{"formula": "Mn3PtAs", "sg": "P-4m2", "xc": "r²SCAN", "density of states within about 0.4 eV of the Fermi energy [states/eV per atom]": 0.407, "maximum site-projected spin moment [μ_B]": 4.190}
{"formula": "HfAu", "sg": "P4/nmm", "xc": "PET-OMAD-S (machine-learned potential)", "remark": "without LO-TO splitting", "top zone-centre optical mode [cm⁻¹]": 152}
{"formula": "MgScTiCSn", "sg": "Pmmm", "case": "+2.25% uniaxial strain along [010], other dimensions held", "xc": "MACE-MPA-0 (machine-learned potential)", "wavenumber of the lowest-lying optical phonon at the Brillouin zone centre (negative if imaginary) [cm⁻¹]": 98.49}
{"formula": "ZrVSe4", "sg": "C2/m", "xc": "r²SCAN", "density of states within about 0.2 eV of the Fermi energy [states/eV per atom]": 0.344, "spin polarization around the Fermi energy [%]": 63.03, "maximum site-projected spin moment [μ_B]": 1.452}
{"formula": "SnSi5", "sg": "P3m1", "case": "+3% biaxial strain in the (0001) plane", "xc": "HSE06", "theoretical band gap [eV]": 0.78}
{"formula": "Li2MgCdSb2", "sg": "P-4m2", "xc": "r²SCAN", "maximum phonon frequency at Γ (simulation cell) [cm⁻¹]": 323.4}
{"formula": "InSn2", "sg": "C2/m", "xc": "r²SCAN", "cell volume per atom [Å³/atom]": 27.1}
{"formula": "Ni2Al3", "sg": "P63/mmc", "xc": "PBEsol", "theoretical band gap [eV]": 0.00}
{"formula": "Pb3PtS7Te", "sg": "R3m", "case": "on the lattice of Sn3PtS7Te", "xc": "PBEsol", "remark": "doubtful: differences from other cells or methods may come from unequal k-meshes, smearings or other settings; without LO-TO splitting", "top zone-centre optical mode [cm⁻¹]": 309}
{"formula": "ScNi3B2", "sg": "P6/mmm", "xc": "PBEsol", "cell volume per atom [Å³/atom]": 10.2}
{"formula": "ordered Mg0.5Hg0.5Se", "sg": "P-4m2", "case": "+2.4% biaxial strain in the (001) plane", "xc": "PBEsol", "remark": "without LO-TO splitting", "top zone-centre optical mode [cm⁻¹]": 275}
{"formula": "Mg6La4CuAg", "sg": "Fmm2", "xc": "r²SCAN", "mean interatomic distance between copper and its 11 nearest neighbouring atoms [Å]": 3.258}
{"formula": "lanthanum tungsten nitride", "sg": "Pm", "xc": "AM05", "density of states within about 0.2 eV of the Fermi energy [states/eV per atom]": 0.038}
{"formula": "Ta9Sn2Pb", "sg": "C2/m", "case": "-3.6% biaxial strain in the (100) plane", "xc": "PBEsol", "unit-cell edge length a [Å]": 10.21, "lattice parameter b [Å]": 5.978, "cell length c [Å]": 7.155, "theoretical density [g/cm3]": 15.77, "minimum first-shell coordination distance d_min of Pb [Å]": 2.958, "maximum first-shell bond length around lead [Å]": 2.989}
{"formula": "Li4CuNCl2", "sg": "Immm", "xc": "AM05", "cell volume per atom [Å³/atom]": 15.8}
{"formula": "Pb3CdSTe3", "sg": "Amm2", "case": "on the lattice of Pb3ZnSTe3", "xc": "WC", "theoretical band gap [eV]": 0.48}
{"formula": "scheelite calcium tungsten oxide", "case": "+2.25% shear strain between [110] and [001]", "xc": "HSE06", "theoretical band gap [eV]": 5.83}
{"formula": "Li4AgCl5", "sg": "R-3m", "xc": "r²SCAN", "theoretical density [g/cm3]": 2.934, "nearest-neighbor distance averaged over all atoms [Å]": 2.587, "unit-cell edge length a [Å]": 3.660, "cell length c [Å]": 45.80, "⟨d_NN⟩ (Li site, 6-fold coordination) [Å]": 2.570}
{"formula": "Hf2Ti2C", "sg": "P-3m1", "xc": "PBEsol+DMFT", "theoretical band gap [eV]": 0.00}
{"formula": "anatase titania", "sg": "I4_1/amd", "case": "+1.5% uniaxial strain along [110], other dimensions held", "xc": "PBEsol", "strain energy per atom [meV/atom]": 2.357, "uniaxial tensile stress (negative in compression) [GPa]": 4.576}
{"formula": "PtAgCu", "sg": "I4mm", "xc": "SOGGA11", "density of states within about 0.2 eV of the Fermi energy [states/eV per atom]": 0.414}
{"formula": "cubic strontium chloride", "case": "-1.6% uniaxial strain along [110]", "xc": "evGW0@r²SCAN", "theoretical min. direct gap [eV]": 8.585, "expt.": "unstrained SrCl2 (Fm-3m): band gap = 7.5 eV (Cl K and L2)"}
{"formula": "In2Al2PSb3", "sg": "Pmm2", "xc": "HSE06", "E_f [eV/atom]": -0.28}
{"formula": "W3Ru", "sg": "Immm", "xc": "HSE06", "density of states within about 0.2 eV of the Fermi energy [states/eV per atom]": 0.629, "Fermi-surface average of v_F [10⁵ m/s]": 4.881}
{"formula": "AuAlSnS4", "sg": "I-4", "xc": "HSE06", "theoretical min. direct gap [eV]": 2.182}
{"formula": "Sr3HfTi2Pt6", "sg": "Cmmm", "xc": "r²SCAN", "mean interatomic distance between titanium and its 8 nearest neighbouring atoms [Å]": 2.715}
{"formula": "ordered Hf0.5Zr0.5Zn", "sg": "Fm-3m", "xc": "HSE06", "E_f [eV/atom]": -0.24}
{"formula": "L10 MnPd", "sg": "P4/mmm", "case": "+1% biaxial strain in the (001) plane, other dimensions held", "xc": "HSE06", "density of states within about 0.4 eV of the Fermi energy [states/eV per atom]": 0.245, "maximum phonon frequency at Γ (simulation cell) [cm⁻¹]": 201.8, "maximum site-projected spin moment [μ_B]": 4.541, "strain energy per atom [meV/atom]": 2.377, "average in-plane normal stress (+ tensile, − compressive) [GPa]": 2.431, "expt.": "unstrained MnPd (CuAuI type, P4/mmm): ordered moment = 4.4 μB (for Mn, 298 K, neutron diffraction)"}
{"formula": "MoRu3", "sg": "P63/mmc", "xc": "PBEsol", "remark": "without LO-TO splitting", "top zone-centre optical mode [cm⁻¹]": 238}
{"formula": "YAlF6", "sg": "Fm-3m", "xc": "PET-MAD-S 1.6 (machine-learned potential)", "E_f [eV/atom]": -4.14}
{"formula": "In3Al2AsSb4", "sg": "R3m", "case": "-0.5% biaxial strain in the (0001) plane", "xc": "PBEsol", "remark": "without LO-TO splitting", "top zone-centre optical mode [cm⁻¹]": 346}
{"formula": "ordered Sn0.375Si0.375Ge0.25", "sg": "Cm", "xc": "PET-MAD-S 1.6 (machine-learned potential)", "incompressibility [GPa]": 60}